Computed values

With BEEF-vdW, we obtain for the (010) surface of Cd4ZnS5 (Imm2) (10.2 Å film) an ionization potential of 6.22 eV.
With DFT-r2SCAN, we obtain for the O(i) (q = 0) defect in rhombohedral Ta5TiC3 (R3, no. 146) (36-atom cell, μ_i = μ_i(pure element)) a formation energy of -3.14 eV.
With PET-OMat-S (machine-learned potential), we obtain for Sr2RhAuN (P4/mmm) a volume of 22.4 Å³/atom.
With MACE-MPA-0 (machine-learned potential), we obtain for NiAs-type NbS a volume of 15.7 Å³/atom. Experiment gives NbS (P63/mmc) a volume of 15.42 Å³/atom (diffraction).
Calculations on the Pt(Al) (q = 0) defect in rhombohedral Al3CuNiPt3 (R3, no. 146) (32-atom cell, μ_i = μ_i(pure element)) with MACE-MPA-0 (machine-learned potential) yield a formation energy of 1.80 eV.
Calculations on BaCdP2O7 (P-1) with DD-RSH-CAM yield a computed widest gap near the Fermi level of 8.166 eV and a computed gap between filled and empty levels of 8.166 eV.
With DFT-HSE06, we obtain for the V(Sn) (q = 0) defect (site 2 of 6) in orthorhombic Sn3Ge3Si (Imm2, no. 44) (28-atom cell, μ_i = μ_i(pure element)) (remark: doubtful: it includes the strain energy of another functional's geometry) a formation energy of 2.31 eV.
With r²SCAN+rVV10, we obtain for a (11-20)-oriented rhombohedral TiZrHf2N4 surface (R-3m, no. 166) (film 7.9 angstroms in thickness) a work function of 3.42 eV.